Calculated properties

Calculations on the point defect S_Se[0] (site 1 of 4) in Cd4ZnSSe4 (No. 160) (30-atom cell) with LC-ωPBE yield a calculated max. energy gap near EF of 6.317 eV and a calculated occupied-unoccupied gap of 6.317 eV.
With HSE06, we obtain for the point defect Zn_Ga (site 4 of 5) in In3Ga5P7As (No. 25) (1 in 10) a calculated max. energy gap near EF of 1.391 eV and a calculated occupied-unoccupied gap of 0.000 eV.
Calculations on Zn substituting for Hg in MgCdHg2Te4 (I-42m) (1 in 8) with N12 yield a calculated max. energy gap near EF of 0.370 eV and a calculated occupied-unoccupied gap of 0.370 eV.
With HSE06, we obtain for Hf3SnO8 (No. 12) a calculated max. energy gap near EF of 4.510 eV and a calculated occupied-unoccupied gap of 4.510 eV.
Calculations on the point defect Br_S (site 2 of 2) in SrCa5S6 (No. 12) (1 in 24) with HSE06 yield a calculated max. energy gap near EF of 3.419 eV and a calculated occupied-unoccupied gap of 0.000 eV.
With HSE06, we obtain for Ba2YO3F (No. 129) a calculated max. energy gap near EF of 4.974 eV and a calculated occupied-unoccupied gap of 4.974 eV.
With r2SCAN+rVV10, we obtain for the point defect Fe_Mn in Ca2MnSbO6 (No. 11) (1 in 4) (remark: not the ground state; doubtful) a calculated max. energy gap near EF of 0.278 eV.
With HSE06, we obtain for Mg2HgTe3 (No. 9) a calculated max. energy gap near EF of 2.019 eV and a calculated occupied-unoccupied gap of 2.019 eV.
With B3LYP, we obtain for NiWO4 (P2/c) (remark: not the ground state) a calculated max. energy gap near EF of 3.752 eV, a calculated occupied-unoccupied gap of 3.752 eV and a maximum spin magnetic moment on a single atom of 1.733 Bohr magnetons. Experimentally, NiWO4 (P2/c) has a band gap of 2.97 eV (wolframite) and an ordered moment of 2.25 μB (for Ni, by neutron diffraction, on a single crystal).
With r²SCAN, we obtain for the point defect Bi_Cd in Cd2OSe (No. 122) (1 in 16) a calculated max. energy gap near EF of 0.855 eV and a calculated occupied-unoccupied gap of 0.000 eV.
With r²SCAN, we obtain for a 2D sheet of ScOI a calculated max. energy gap near EF of 2.330 eV and a calculated occupied-unoccupied gap of 2.330 eV.
Calculations on the point defect Bi_Sn in Mg2SnSiP4 (No. 82) (1 in 8) with r²SCAN yield a calculated max. energy gap near EF of 0.753 eV and a calculated occupied-unoccupied gap of 0.170 eV.
Calculations on the point defect In_Pb (site 2 of 4) in ordered PbS0.125Te0.875 (No. 2) (1 in 16) with HSE06 (remark: doubtful) yield a calculated max. energy gap near EF of 0.316 eV.
Calculations on the point defect He_i[0] in BaRhO6I (No. 149) (27-atom cell) with DD-RSH-CAM yield a calculated max. energy gap near EF of 4.984 eV and a calculated occupied-unoccupied gap of 4.984 eV.
With HSE06, we obtain for the point defect V_Hf[0] in CuBiHfS4 (No. 74) (28-atom cell) (remark: doubtful: the moment doesn't fit the electron count, so bands are partly filled on this k-mesh) a calculated max. energy gap near EF of 0.929 eV, a calculated occupied-unoccupied gap of 0.000 eV, a total spin magnetic moment of the cell of 3 Bohr magnetons and a maximum spin magnetic moment on a single atom of 0.223 Bohr magnetons.
With GGA-PBEsol, we obtain for ordered Mg0.5Cd0.5S (No. 115) a calculated max. energy gap near EF of 1.899 eV and a calculated occupied-unoccupied gap of 1.899 eV.
Calculations on the point defect V_O[0] (3-fold site) in BiTaO4 (No. 30) (24-atom cell) with LDA yield a calculated max. energy gap near EF of 1.526 eV and a calculated occupied-unoccupied gap of 1.270 eV. Experimentally, undoped BiTaO4 (phase not stated) has a band gap of 2.7 eV.
With mBJ, we obtain for ScIn5N6 (No. 156) a calculated max. energy gap near EF of 1.268 eV and a calculated occupied-unoccupied gap of 1.268 eV.
With HISS, we obtain for Sn substituting for Si in Ge9Si (I-4) (1 in 4) a calculated max. energy gap near EF of 1.141 eV and a calculated occupied-unoccupied gap of 1.141 eV.
Calculations on alpha-cristobalite BeF2 (P41212) with r²SCAN yield a calculated max. energy gap near EF of 9.232 eV and a calculated occupied-unoccupied gap of 9.232 eV.
Calculations on the point defect P_In in tetragonal AgInSe2 (1 in 10) with HSE06 yield a calculated max. energy gap near EF of 0.976 eV and a calculated occupied-unoccupied gap of 0.976 eV. When undoped AgInSe2 (I-42d) is measured, the band gap is 1.2 eV.
Calculations on BeP2 (No. 15) with LDA yield a calculated max. energy gap near EF of 0.721 eV and a calculated occupied-unoccupied gap of 0.721 eV.
With HSE06, we obtain for the point defect Cd_Hg[0] (next to 3 S and 1 Se) in CdHgSSe (No. 8) (32-atom cell) a calculated max. energy gap near EF of 0.871 eV and a calculated occupied-unoccupied gap of 0.871 eV.
With HSE06, we obtain for the point defect Pb_P in Hg2PCl2 (No. 12) (1 in 6) a calculated max. energy gap near EF of 1.173 eV and a calculated occupied-unoccupied gap of 0.000 eV.
With r²SCAN, we obtain for the point defect Se_S (4-fold site) in AgAlS2 (No. 156) (25% Se) a calculated max. energy gap near EF of 1.727 eV and a calculated occupied-unoccupied gap of 1.727 eV. As measured, undoped AgAlS2 (I-42d) has a band gap of 3.13 eV (single crystal, room-temperature gap).
With r²SCAN, we obtain for MnCrF5 (No. 15) (remark: doubtful) a calculated max. energy gap near EF of 1.681 eV and a calculated occupied-unoccupied gap of 1.681 eV.
With DSH, we obtain for a neutral O vacancy (site 1 of 3) in BaMnAs2O8 (C2/m) (36-atom cell) (remark: not the ground state) a calculated max. energy gap near EF of 3.533 eV, a calculated occupied-unoccupied gap of 3.533 eV, a total spin magnetic moment of the cell of 9 Bohr magnetons and a maximum spin magnetic moment on a single atom of 3.556 Bohr magnetons.
With HSEsol, we obtain for the point defect Cu_V in tetragonal LaVO4 (No. 141) (1 in 6) a calculated max. energy gap near EF of 2.191 eV, a calculated occupied-unoccupied gap of 0.000 eV, a total spin magnetic moment of the cell of 2 Bohr magnetons and a maximum spin magnetic moment on a single atom of 0.879 Bohr magnetons. Experimentally, undoped LaVO4 (monoclinic monazite, P21/c) has a band gap of 3.5 eV (powder).
Calculations on Ga2Al3BAs6 (No. 6) with LDA yield a calculated max. energy gap near EF of 0.508 eV and a calculated occupied-unoccupied gap of 0.508 eV.
With HSE06, we obtain for the point defect P_i[0] in B4PAsSb2 (No. 25) (64-atom cell) (remark: doubtful: the k-mesh, or the interpolation on it, may be too coarse) a calculated max. energy gap near EF of 0.973 eV, a total spin magnetic moment of the cell of 1 Bohr magnetons and a maximum spin magnetic moment on a single atom of 0.034 Bohr magnetons.
With HSE06+D3(BJ), we obtain for InSiTe3 (No. 162) a calculated max. energy gap near EF of 0.969 eV and a calculated occupied-unoccupied gap of 0.969 eV.
With HSE06, we obtain for the point defect Al_Ti in TiS2 (No. 141) (1 in 8) a calculated max. energy gap near EF of 0.385 eV and a calculated occupied-unoccupied gap of 0.000 eV. Measurements on undoped TiS2 (C6 (CdI2 type), P-3m1) find an optical gap of 0.7 eV (298 K, near-stoichiometric, slightly Ti-rich).